DFT results

RPBE predicts that monoclinic Ba2B6O13H4 (P21, #4) has a cell volume per atom of 11 Å³/atom. Measurements on it find a volume of 9.86 Å³/atom (296 K, diffraction).